First-principles data

At the DFT-PBEsol level, Cs2SrCaCl6 (cesium strontium calcium chloride) (space group Fm-3m, No. 225) shows a wavenumber of the lowest-lying optical phonon at the Brillouin zone centre (negative if imaginary) of -41.15 cm⁻¹, an average high-frequency dielectric constant of 2.739, a direction-averaged n(0) of 1.655 and a ne − no of 0.000. According to MACE-MPA-0 (machine-learned potential), HfCoP (hafnium cobalt phosphide) (space group P-6m2, No. 187) has an elastic constant C44 of 103.4 GPa, a Poisson's ratio (Hill) of 0.282, a polycrystalline longitudinal sound velocity of 5.219 km/s, a vt (polycrystal) of 2.877 km/s and a Debye temperature (elastic) of 393.7 K. According to optB88-vdW, GaAsSSe3 (space group P1, No. 1) (remark: doubtful) has a hole effective mass (harmonic mean over directions) of 0.330 m_e. According to SevenNet-l3i5+D3(BJ) (machine-learned potential), SnCdHg3S5 (tin cadmium mercury sulfide) (space group R3m, No. 160) (remark: without LO-TO splitting) has an ω_max(Γ) of 292 cm⁻¹. According to r2SCAN+D3(BJ), ZrTeSeCl2 (space group Cm, No. 8) has a mean atomic volume of 26.9 Å³ per atom. At the DFT-HSE06 level, CdZn4Se2Te3 (space group R3m, No. 160) shows a mean atomic volume of 27.8 Å³ per atom. At the MACE-MPA-0 (machine-learned potential) level, intermetallic IrCu4Al3 (space group P3m1, No. 156) shows a wavenumber of the lowest-lying optical phonon at the Brillouin zone centre (negative if imaginary) of 39.91 cm⁻¹. At the DFT-HSE06 level, D03 Fe3Ge (remark: without LO-TO splitting) shows an ω_max(Γ) of 300 cm⁻¹. At the DFT-r2SCAN level, cubic InN (+1.6% biaxial strain in the (001) plane, other dimensions held) shows an average nearest-neighbor distance of 2.190 Å, a shortest N–X distance (X in the first shell) of 2.190 Å and a longest center-to-vertex distance in the N coordination polyhedron of 2.190 Å. According to MACE-MPA-0 (machine-learned potential), intermetallic IrRh4Al5 (space group P4/m, No. 83) has a wavenumber of the lowest-lying optical phonon at the Brillouin zone centre (negative if imaginary) of 102.3 cm⁻¹. According to DFT-r2SCAN, TlCu3SeS (space group C2/m, No. 12) has a theoretical band gap Eg of 0.41 eV. At the DFT-PBEsol level, CoPSe (space group P2_13, No. 198) (on the lattice of RhPSe) shows a theoretical band gap Eg of 0.64 eV. According to PET-MAD-S 1.6 (machine-learned potential), Ag (space group Fm-3m) (-1.5% biaxial strain in the (111) plane) has a strain energy per atom of 3.997 meV atom⁻¹ and an average in-plane normal stress (+ tensile, − compressive) of -2.522 GPa. According to SOGGA, Ge5Si (space group I-4m2) (+1.6% biaxial strain in the (001) plane, other dimensions held) has a strain energy per atom of 5.559 meV atom⁻¹ and an average in-plane normal stress (+ tensile, − compressive) of 2.621 GPa. At the SevenNet-0 (machine-learned potential) level, Bi6O8S (space group R-3, No. 148) shows an elastic constant C44 of 12.91 GPa, a Poisson's ratio (Hill) of 0.168, a polycrystalline longitudinal sound velocity of 2.214 km/s, a vt (polycrystal) of 1.399 km/s and a Debye temperature (elastic) of 172.1 K. At the DFT-PBEsol level, YMnFeSi2 (yttrium manganese iron silicide) (space group I-4m2, No. 119) shows an electronic DOS in a window of about ±0.4 eV centered on the Fermi energy of 0.641 states/eV per atom, a degree of spin polarisation around EF of -28.77 % and a maximum local spin moment of 2.066 μB. At the DFT-r2SCAN level, ordered Si0.5Ge2.5N4 (space group Cc, No. 9) shows a density of 4.966 g/cm³, an average nearest-neighbor distance of 1.795 Å, an a of 8.147 Å, a lattice constant b of 14.04 Å, a c-axis length of 5.887 Å and a conventional unit-cell parameter β of 90.11 deg. At the DFT-HSE06 level, K4Na2Li2TeSe3 (space group Fmm2) shows a theoretical band gap Eg of 3.14 eV. According to DFT-HSE06, Ti6PdIn (space group Pm-3) has a formation enthalpy of -0.24 eV/atom. According to DFT (LDA), Nb3CuAu2Zn6 (space group Cmmm) has an electronic DOS in a window of about ±0.4 eV centered on the Fermi energy of 0.413 states/eV per atom. According to AM05, intermetallic Nb6Mo2WPt3 (space group Immm, No. 71) (remark: doubtful: it includes the strain energy of another functional's geometry) has a formation enthalpy of -0.17 eV/atom. At the DFT-HSE06 level, In2O3 (space group Pbcn) (remark: without LO-TO splitting) shows an ω_max(Γ) of 627 cm⁻¹. Measurements on In2O3 (Ia-3) find a highest zone-centre phonon of 636 cm⁻¹ (at 10 K, by Raman spectroscopy, on a single crystal). At the DFT-PBEsol level, VWGe4 (vanadium tungsten germanide) (space group C2/m, No. 12) shows a K0 of 169 GPa. At the DFT-PBEsol level, MgCd2Zn3Te6 (space group Pmm2) shows a conduction-band effective mass of 0.09 m_e.